First-principles data

formula; space group; system; method; remark; result; measured
ZnPtPd2; P4/mmm, #123; -; HSE03; -; electronic DOS in a window of about ±0.2 eV centered on the Fermi energy 0.697 states/eV per atom; -
ThCr2Si2-type SrCo2Si2; I4/mmm; -; PBEsol+DMFT; -; "largest long-lived d-shell local moment in the paramagnetic state 0.108 μ_B; max. d-shell μ_inst 1.353 μ_B; quasiparticle mass enhancement 1/Z 1.209"; -
BaAg2Si2; I4/mmm, #139; in the BaAg2Ge2 lattice; HSE12s+SOC; -; electronic DOS in a window of about ±0.2 eV centered on the Fermi energy 0.332 states/eV per atom; -
Ga3AlPAs3; Amm2, #38; biaxially strained by +1.5% in the (001) plane; GFN1-xTB (tight binding); -; "E_strained − E_unstrained 2.574 meV per atom; average in-plane normal stress (+ tensile, − compressive) 1.182 GPa"; -
HfAgGe; P-6m2, #187; -; mBEEF; -; enthalpy of formation -0.25 eV/atom; -
Ga2Al2BN5; R3m, #160; -; r2SCAN-L; -; volume per atom 10.0 Å3/atom; -
W3Ag; Pm-3m, #221; -; AM05; -; enthalpy of formation 0.52 eV/atom; -
Pd2In2Sn; P-3m1, #164; -; LDA; -; electronic DOS in a window of about ±0.2 eV centered on the Fermi energy 0.287 states/eV per atom; -
Ba2InRh3O8; R3m; -; HSE06; -; volume per atom 15.0 Å3/atom; -
Ra4Sr2Se3S3; C2, #5; -; PBEsol; -; "average distance from S to its 6 nearest neighbors 3.207 Å; average distance from Se to its 6 nearest neighbors 3.263 Å"; -
CrNi2; Cmcm, #63; -; r2SCAN+rVV10; -; enthalpy of formation 0.11 eV/atom; -
GaAl4PAs4; Imm2, #44; -; r2SCAN; -; directionally averaged hole effective mass (harmonic mean) 0.262 m₀; -
TaPt5; C2/m, #12; -; r2SCAN; without LO-TO splitting; highest-frequency Γ mode without LO–TO splitting 176 cm⁻¹; -
GaGeTe; C2/m, #12; -; rVV10; "doubtful: it relaxed to a cell whose proportions differ from the given one's by over 8%; without LO-TO splitting"; highest-frequency Γ mode without LO–TO splitting 270 cm⁻¹; GaGeTe (alpha, trigonal layered, R-3m): highest zone-centre phonon 296 cm⁻¹ (300 K, Raman scattering)
YCuTe2; Cm, #8; -; HSE12; -; calculated E_g 1.53 eV; YCuTe2 (low-temperature trigonal, P-3m1): band gap 0.6 eV (ceramic)
CuZn2Al6; P-62m; -; MACE-MPA-0 (machine-learned potential); -; "isotropic shear modulus μ (Hill approximation) 9.16 GPa; polycrystalline Young's modulus (Hill) 25.67 GPa; C11 99.14 GPa; C12 52.66 GPa; C13 62.18 GPa; C33 51.81 GPa"; -